FeRhSi$_2$ [P4/mmm], fixed FeCoSi$_2$ cell
functional: DFT-r2SCAN
minimum optical phonon frequency ω$_{min}$ at the Γ point (imaginary modes negative): 181.4 cm-1

Mg4ZnO5 [I4/m]
functional: DFT-PBEsol
remark: without LO-TO splitting
highest Γ-point phonon frequency: 522 cm-1

Hf2ZrTaSi2 [Fmm2]
functional: DFT-PBEsol
bulk resistivity at room temperature: 27.0 μΩ-cm

Hg4S3Se [I4/mmm]
functional: PET-MAD-S 1.6 (machine-learned potential)
elastic tensor component C$_{44}$: 23.79 GPa
Poisson's ratio from the Hill-averaged bulk and shear moduli: 0.385
longitudinal wave speed c$_L$ in a polycrystal: 3.124 km s⁻¹
polycrystalline transverse sound velocity: 1.349 km s⁻¹
θ$_D$^el: 162.2 K

VRh [P2/m], +1% biaxial strain in the (001) plane
functional: DFT-r2SCAN
remark: without LO-TO splitting
highest Γ-point phonon frequency: 293 cm-1

Li$_2$CsCl$_3$ [Immm], fixed Li$_2$TlCl$_3$ cell
functional: DFT-r2SCAN
calculated lowest direct bandgap: 6.182 eV

ordered YCuTe$_{1.5}$S$_{0.5}$ [Cm]
functional: BLYP
formation energy: -1.03 eV/atom

CaTaIr [P4/nmm]
functional: DFT-r2SCAN
calculated E$_g$: 0.00 eV

CdMnS$_2$ [Pmm2]
functional: optB88-vdW+U
remark: not the ground state
largest atomic spin magnetic moment: 4.599 Bohr magnetons

BiNbO4 [Cmc21], +1% biaxial strain in the (001) plane
functional: DFT-r2SCAN
E$_{strain}$: 2.178 meV per atom
⟨σ$_∥$⟩ (tension positive): 2.490 GPa

TiGa [Amm2]
functional: DFT-PBEsol
calculated E$_g$: 0.00 eV

ordered NaAl$_{0.5}$Ga$_{0.5}$Se$_2$ [I$\bar{4}$2m]
functional: DFT-r2SCAN
remark: doubtful
m$_e$*: 0.44 m_0

BaMg2S3 [Immm]
functional: DFT-HSE06
calculated lowest direct bandgap: 3.346 eV

RbHgScF$_6$ [P312], -2.4% axial strain in the [11$\bar{2}$0] direction
functional: DFT-PBEsol
minimum optical phonon frequency ω$_{min}$ at the Γ point (imaginary modes negative): 45.53 cm-1
⟨ε$_∞$⟩: 2.261
orientationally averaged refractive index in the long-wavelength limit: 1.504

Ag$_2$In [C2/c]
functional: DFT (LDA)
remark: doubtful: it includes the strain energy of another functional's geometry
formation energy: -0.06 eV/atom

TaIr [Pnma]
functional: DFT-PBEsol
density of electronic states g(E) within roughly 0.2 eV on either side of the Fermi level: 0.558 states/eV per atom
Voigt–Reuss–Hill shear modulus: 96.08 GPa
VRH Young's modulus: 257.0 GPa
Poisson's ratio from the Hill-averaged bulk and shear moduli: 0.337
longitudinal wave speed c$_L$ in a polycrystal: 4.481 km s⁻¹
polycrystalline transverse sound velocity: 2.220 km s⁻¹

Ti3Cu4 [I4/mmm], +1% uniaxial strain along [001], other dimensions held
functional: EAM (force field)
remark: doubtful: it relaxed to a cell whose proportions differ from the given one's by over 8%
minimum optical phonon frequency ω$_{min}$ at the Γ point (imaginary modes negative): 96.30 cm-1

Ti$_2$W$_7$ [P$\bar{3}$m1]
functional: MACE-MPA-0 (machine-learned potential)
elastic tensor component C$_{44}$: 128.2 GPa
Poisson's ratio from the Hill-averaged bulk and shear moduli: 0.322
longitudinal wave speed c$_L$ in a polycrystal: 5.354 km s⁻¹
polycrystalline transverse sound velocity: 2.744 km s⁻¹
θ$_D$^el: 362.5 K

SnSe [I4/m]
functional: rVV10
volume: 33.9 Å3/atom
measured: SnSe (Fm-3m): volume = 27.27 Å³/atom (diffraction)

CsK$_2$BiF$_6$ [R3]
functional: DFT-PBEsol
calculated lowest direct bandgap: 4.923 eV

ScCu$_5$ [F$\bar{4}$3m]
functional: DFT (LDA)
volume: 12.4 Å3/atom

HfZrSi [Ima2]
functional: DFT-r2SCAN
volume: 19.0 Å3/atom

chalcopyrite CdGeAs$_2$, +3% axial strain in the [110] direction
functional: DFT (LDA)
volume: 24.6 Å3/atom

Al$_2$Pt [I4/mcm]
functional: EAM (force field)
remark: doubtful: it relaxed to a cell whose proportions differ from the given one's by over 8%
volume: 16.7 Å3/atom
measured: Al2Pt (Fm-3m): volume = 17.20 Å³/atom (diffraction)

orthorhombic LiNO2 [Amm2, No. 38]
functional: PBEsol+D3
calculated lowest direct bandgap: 0.773 eV

chalcopyrite-type ZnSnSb$_2$, under biaxial strain of +1.5% in the (110) plane
functional: r2SCAN+SOC
volume: 32.2 Å3/atom

CuAgIn$_2$Se$_2$Te$_2$ [P1], [010]–[100] shear strain: +1.5%
functional: DFT-PBEsol
minimum optical phonon frequency ω$_{min}$ at the Γ point (imaginary modes negative): 40.09 cm-1

ordered Cu$_2$Al$_{0.5}$Ga$_{0.5}$S$_3$ [Cm], under biaxial strain of -1.2% in the (001) plane
functional: DFT-PBEsol
volume: 17.5 Å3/atom

Ta$_2$W$_2$Cu [I4/mmm]
functional: DFT (LDA)
remark: doubtful: it includes the strain energy of another functional's geometry
formation energy: 0.09 eV/atom

LuYO$_3$ [P2$_1$/m]
functional: MACE-MPA-0 (machine-learned potential)
minimum optical phonon frequency ω$_{min}$ at the Γ point (imaginary modes negative): 91.03 cm-1

Cd$_2$HgSTe$_2$ [Cm]
functional: DFT-PBEsol
K$_0$: 47 GPa

LiI [P$\bar{3}$m1], uniaxial ε_[1$\bar{1}$00] = +1%, ε$_⊥$ = 0
functional: HSE06+D3
remark: without LO-TO splitting
highest Γ-point phonon frequency: 285 cm-1
measured: LiI (Fm-3m): highest zone-centre phonon = 144 cm⁻¹ (film, far-infrared transmission)